Computed values

A-type yttria by r²SCAN+D3(BJ) => bulk modulus 155 GPa [measured: Y2O3 (Ia-3): bulk modulus 145 GPa]
Cd2PbSSe2 (P-3m1) by PET-MAD-S 1.6 (machine-learned potential) => bulk modulus 63 GPa
F6LuSc (P2/m) by DFT-PBEsol => bulk modulus 99 GPa
P3Sb (Pm) by PET-OMat-S (machine-learned potential) (remark: doubtful: it relaxed to a cell whose proportions differ from the given one's by over 8%) => bulk modulus 35 GPa
Hf3NbSe8 (C2/m) by PET-MAD-S 1.6 (machine-learned potential) => bulk modulus 55 GPa
In2SSe2 (P-3m1) by PET-OMat-S+D3(BJ) (machine-learned potential) => bulk modulus 40 GPa
9R Li (R-3m) by PBE+D3 => bulk modulus 15 GPa [measured: Li (cubic, Im-3m): bulk modulus 12.13 GPa (298 K)]
Bi2LiNaO6 (R3) by SevenNet-l3i5 (machine-learned potential) => bulk modulus 53 GPa
Hg4SSe2Te (P3m1) by Stillinger-Weber (force field) => bulk modulus 51 GPa
CaCd2O4Zn (Amm2) by MACE-MPA-0 (machine-learned potential) => bulk modulus 86 GPa
Fe7NiPt8 (Cmmm) by EAM (force field) => bulk modulus 213 GPa
LiS2Sc (R-3m) by DFT-PBEsol => bulk modulus 60 GPa
SrMnIn2 (I4/mmm) by MACE-MPA-0 (machine-learned potential) (remark: not the ground state) => bulk modulus 32 GPa
GeO8Si2Sn (Cmm2) by SevenNet-l3i5 (machine-learned potential) => bulk modulus 224 GPa
TaCo (Pm-3m) by DFT-r2SCAN (remark: not the ground state) => bulk modulus 220 GPa
LiO6Pb2Re (Fm-3m) by MACE-MPA-0 (machine-learned potential) => bulk modulus 79 GPa
InSbSe2Te (R3m) by DFT (LDA) => bulk modulus 42 GPa
CN2NbV2 (Pm) by PET-MAD-S 1.6 (machine-learned potential) => bulk modulus 262 GPa
defect chalcopyrite cadmium gallium selenide by DFT-PBEsol => bulk modulus 37 GPa [measured: bulk modulus 42 GPa (defect chalcopyrite, high-pressure X-ray diffraction)]
CuInTe2 (I-42d) by PET-OMAD-S (machine-learned potential) => bulk modulus 48 GPa [measured: bulk modulus 45 GPa (at room temperature)]
MgO2Zn (R-3m) by DFT-PBE => bulk modulus 174 GPa
NbV (Pm-3m) by DFT-PBE => bulk modulus 175 GPa [measured: NbV (alloy, Im-3m): bulk modulus 153.8 GPa (from elastic constants measured by in-situ neutron diffraction)]
simple cubic germanium by DFT-r2SCAN => bulk modulus 80 GPa [measured: Ge (diamond, Fd-3m): bulk modulus 75 GPa (300 K)]
SiSn (P63mc) by DFT-PBEsol => bulk modulus 62 GPa
S2SeTeZn4 (R3m) by PET-OMAD-S (machine-learned potential) => bulk modulus 63 GPa
AlAs6Ga2In3 (P3m1) by PET-OMat-S+D3(BJ) (machine-learned potential) => bulk modulus 61 GPa
AgCu3O2 (R-3m) by PBE+U+D3(BJ) => bulk modulus 82 GPa
MnNi6Pd (P4/mmm) by MACE-MPA-0 (machine-learned potential) => bulk modulus 184 GPa
ilmenite-type MgSnO3 (R-3) by DFT-r2SCAN => bulk modulus 160 GPa
Co4FeNi3 (P3m1) by PET-OMat-S (machine-learned potential) => bulk modulus 159 GPa
GeMoSi3Ti3 (Pm) by PET-OMat-S (machine-learned potential) => bulk modulus 148 GPa
Co2GePt2Si3 (Pm) by PET-OMat-S (machine-learned potential) => bulk modulus 171 GPa